First-principles data

A Si-for-Al substitution (Si(Al)) in rhombohedral ScZnAlO4 (space group No. 160) (1 in 4) was studied in GGA-PBEsol, where its unit-cell parameter a equals 3.219 angstrom, its unit cell dimension c equals 25.26 angstrom, its average distance from the dopant site to its 5 nearest neighbors equals 1.759 angstrom and its volume change per atom equals 0.406 %.

tetragonal SnCuPF (space group No. 123) was studied in GGA-PBE, where its unit-cell parameter a equals 3.974 angstrom and its unit cell dimension c equals 4.527 angstrom.

Within r²SCAN, chalcopyrite MgSiN2 is found to have a unit-cell parameter a of 4.588 angstrom and a unit cell dimension c of 8.013 angstrom.

Within GGA-PBEsol, hexagonal BaCl2 (space group No. 189) is found to have a unit-cell parameter a of 7.991 angstrom, a unit cell dimension c of 4.587 angstrom, a crystal density of 4.089 g/cm^3, a nearest-neighbor distance averaged over all atoms of 3.113 angstrom and a closest atom–atom distance of 3.020 angstrom. Experimentally, it has a = 8.113, c = 4.675 Å (hexagonal). Experimentally, BaCl2 (Pnma) has a density of 3.9 g/cm³ (given as relative density).

triclinic Sc2Sb4Se6Te3 (space group No. 1) was studied in r2SCAN+D3(BJ), where its unit-cell parameter a equals 4.020 angstrom, its lattice constant b equals 10.87 angstrom and its unit cell dimension c equals 10.88 angstrom.

monoclinic ZnS (space group No. 8) was studied in GGA-PBEsol, where its unit-cell parameter a equals 6.557 angstrom, its lattice constant b equals 3.785 angstrom and its unit cell dimension c equals 15.64 angstrom.

Within r²SCAN, GeSi3 (space group R-3) is found to have a unit-cell parameter a of 9.550 angstrom, a unit cell dimension c of 5.705 angstrom, a crystal density of 3.469 g/cm^3, a nearest-neighbor distance averaged over all atoms of 2.361 angstrom and an average distance from Ge to its 4 nearest neighbors of 2.454 angstrom.

Within GGA-PBE, orthorhombic NbW (space group No. 67) is found to have a unit-cell parameter a of 3.230 angstrom, a lattice constant b of 4.575 angstrom, a unit cell dimension c of 9.215 angstrom, a crystal density of 13.50 g/cm^3, a nearest-neighbor distance averaged over all atoms of 2.760 angstrom and a closest atom–atom distance of 2.719 angstrom.

Within PBE+D3(BJ), ZrCl3 (space group P63/mcm) is found to have a unit-cell parameter a of 6.331 angstrom and a unit cell dimension c of 6.007 angstrom. Experimentally, it has a = 6.36 Å (β-TiCl3 type, X-ray diffraction).

A C-for-P substitution (C(P)) in orthorhombic TlGaPAs (space group No. 25) (under -0.75% of biaxial strain in the (001) plane ({001} on the underlying tetragonal axes), 25% C) was studied in GGA-PBEsol, where its unit-cell parameter a equals 4.050 angstrom, its lattice constant b equals 4.092 angstrom, its unit cell dimension c equals 5.722 angstrom, its average distance from the dopant site to its 4 nearest neighbors equals 2.174 angstrom and its volume change per atom equals -3.496 %.

Within PBE+D3(BJ), monoclinic Bi2Sb2S3Te3 (space group No. 8) is found to have a unit-cell parameter a of 19.39 angstrom, a lattice constant b of 4.131 angstrom, a unit cell dimension c of 7.165 angstrom, a crystal density of 6.645 g/cm^3, a nearest-neighbor distance averaged over all atoms of 2.802 angstrom and a lattice parameter β (conventional cell) of 96.77 °.

An Al-for-Ni substitution (Al(Ni)) (site 2 of 2) in monoclinic IrPtNi2Si4 (space group No. 6) (1 in 8) was studied in GGA-PBEsol, where its unit-cell parameter a equals 5.308 angstrom, its lattice constant b equals 3.474 angstrom, its unit cell dimension c equals 5.846 angstrom, its average distance from the dopant site to its 10 nearest neighbors equals 2.626 angstrom and its volume change per atom equals 1.589 %.

Within GGA-PBEsol, tetragonal Bi2OSe2 (space group No. 129) is found to have a unit-cell parameter a of 4.025 angstrom, a unit cell dimension c of 14.59 angstrom, a crystal density of 8.317 g/cm^3, a nearest-neighbor distance averaged over all atoms of 2.584 angstrom and a closest atom–atom distance of 2.360 angstrom.

A C-for-N substitution (C(N)) (next to 6 Hf) in rhombohedral Hf3TiN4 (space group No. 166) (6.25% C) was studied in GGA-PBE, where its unit-cell parameter a equals 3.181 angstrom, its unit cell dimension c equals 30.90 angstrom, its average distance from the dopant site to its 6 nearest neighbors equals 2.255 angstrom and its volume change per atom equals 0.488 %.

monoclinic ScAl7N8 (space group No. 8) was studied in GGA-PBEsol, where its unit-cell parameter a equals 9.999 angstrom, its lattice constant b equals 6.346 angstrom, its unit cell dimension c equals 5.491 angstrom and its lattice parameter β (conventional cell) equals 90.06 °.

An Al-for-Pt substitution (Al(Pt)) in rhombohedral MgPtO2 (space group No. 166) (1 in 7) was studied in GGA-PBE, where its unit-cell parameter a equals 3.022 angstrom, its unit cell dimension c equals 18.01 angstrom, its average distance from the dopant site to its 2 nearest neighbors equals 1.738 angstrom and its volume change per atom equals 1.738 %.

CuAu-ordered GaAlAs2 (space group No. 115) was studied in GGA-PBEsol, where its unit-cell parameter a equals 4.012 angstrom, its unit cell dimension c equals 5.667 angstrom, its crystal density equals 4.487 g/cm^3, its nearest-neighbor distance averaged over all atoms equals 2.456 angstrom and its average distance from As to its 4 nearest neighbors equals 2.456 angstrom.

Within GGA-PBEsol, a N-for-O substitution (N(O)) (site 2 of 3) in monoclinic SnSe2O6 (space group No. 14) (4.17% N) is found to have a unit-cell parameter a of 4.795 angstrom, a lattice constant b of 8.611 angstrom, a unit cell dimension c of 7.025 angstrom, a mean nearest-neighbor distance dNN of the dopant site of 1.804 angstrom and a volume change per atom of 0.093 %.

Cd substituting for Al (6-fold site) in Al4GeO8 (space group C2/m) (1 in 8) was studied in r²SCAN, where its unit-cell parameter a equals 12.04 angstrom, its lattice constant b equals 2.966 angstrom, its unit cell dimension c equals 9.291 angstrom, its average distance from the dopant site to its 6 nearest neighbors equals 2.179 angstrom and its volume change per atom equals 5.977 %.

Within GGA-PBE, a P-for-O substitution (P(O)) (next to 1 Ga and 3 Sc) in trigonal ScInGa2O6 (space group No. 164) (1 in 18) is found to have a unit-cell parameter a of 3.360 angstrom, a unit cell dimension c of 12.72 angstrom, an average distance from the dopant site to its 4 nearest neighbors of 2.537 angstrom and a volume change per atom of 6.825 %.

Within DFT-LDA, a Bi-for-Ti substitution (Bi(Ti)) in tetragonal Pb2ZrTiO6 (space group No. 99) (1 in 4) is found to have a unit-cell parameter a of 4.022 angstrom, a unit cell dimension c of 8.401 angstrom, an average distance from the dopant site to its 6 nearest neighbors of 2.174 angstrom and a volume change per atom of 4.184 %.

Within GGA-PBE, CdZnTe2 (space group R3m) is found to have a unit-cell parameter a of 4.519 angstrom, a unit cell dimension c of 22.27 angstrom, a crystal density of 5.477 g/cm^3, a nearest-neighbor distance averaged over all atoms of 2.726 angstrom and a closest atom–atom distance of 2.674 angstrom.

Within GGA-PBEsol, L11 PtCu is found to have a unit-cell parameter a of 2.699 angstrom, a unit cell dimension c of 12.80 angstrom, a crystal density of 15.95 g/cm^3, a nearest-neighbor distance averaged over all atoms of 2.642 angstrom and a closest atom–atom distance of 2.642 angstrom. As measured, PtCu (R-3m) has a = 2.7, c = 12.9 Å (L1_1 (rhombohedral, ordered)). As measured, PtCu (hongshiite, R-3m) has a density of 15.75 g/cm³.

Within r²SCAN, GaAl5As6 (space group Cm) is found to have a unit-cell parameter a of 14.88 angstrom, a lattice constant b of 4.005 angstrom and a unit cell dimension c of 9.562 angstrom.

Within GGA-PBE, Mn3SnN (space group R-3m) is found to have a unit-cell parameter a of 5.559 angstrom and a unit cell dimension c of 7.062 angstrom.

Within r2SCAN+D3(BJ), W4Se7Te (space group Pm) is found to have a unit-cell parameter a of 5.758 angstrom, a lattice constant b of 3.328 angstrom, a unit cell dimension c of 13.27 angstrom and a lattice parameter β (conventional cell) of 90.04 °.

A Mo-for-W substitution (Mo(W)) (site 2 of 3) in trigonal TiW3Al2C2 (space group No. 156) (1 in 12) was studied in GGA-PBEsol, where its unit-cell parameter a equals 2.989 angstrom, its unit cell dimension c equals 13.53 angstrom, its average distance from the dopant site to its 3 nearest neighbors equals 2.123 angstrom and its volume change per atom equals 0.008 %.

A Sn-for-As substitution (Sn(As)) (8-fold site) in tetragonal YCuAs2 (space group No. 129) (1 in 16) was studied in GGA-PBEsol, where its unit-cell parameter a equals 3.881 angstrom, its unit cell dimension c equals 9.745 angstrom, its average distance from the dopant site to its 8 nearest neighbors equals 2.940 angstrom and its volume change per atom equals 1.274 %.

Within PBE+D3(BJ), Mo2SSe3 (space group P21/m) is found to have a unit-cell parameter a of 5.613 angstrom, a lattice constant b of 3.243 angstrom, a unit cell dimension c of 12.60 angstrom, a crystal density of 6.673 g/cm^3, a nearest-neighbor distance averaged over all atoms of 2.463 angstrom and a lattice parameter β (conventional cell) of 90.44 °.

An Ir-for-Pt substitution (Ir(Pt)) (next to 4 Co and 8 Cu) in tetragonal Co3Pt2Cu3 (space group No. 99) (25% Ir) was studied in GGA-PBEsol, where its unit-cell parameter a equals 3.655 angstrom, its unit cell dimension c equals 7.197 angstrom, its average distance from the dopant site to its 12 nearest neighbors equals 2.573 angstrom and its volume change per atom equals -0.346 %.

L10 FePt (space group No. 123) (under +1.6% of biaxial strain in the (001) plane) was studied in GGA-PBE, where its unit-cell parameter a equals 2.767 angstrom and its unit cell dimension c equals 3.708 angstrom. In the lab, unstrained FePt (P4/mmm) shows a = 2.722, c = 3.7 Å.

Within GGA-PBE, a Te-for-As substitution (Te(As)) (12-fold site) in orthorhombic K5Sr2As3 (space group No. 69) (1 in 9) is found to have a unit-cell parameter a of 7.746 angstrom, a lattice constant b of 7.748 angstrom, a unit cell dimension c of 25.10 angstrom, an average distance from the dopant site to its 12 nearest neighbors of 3.827 angstrom and a volume change per atom of 2.080 %.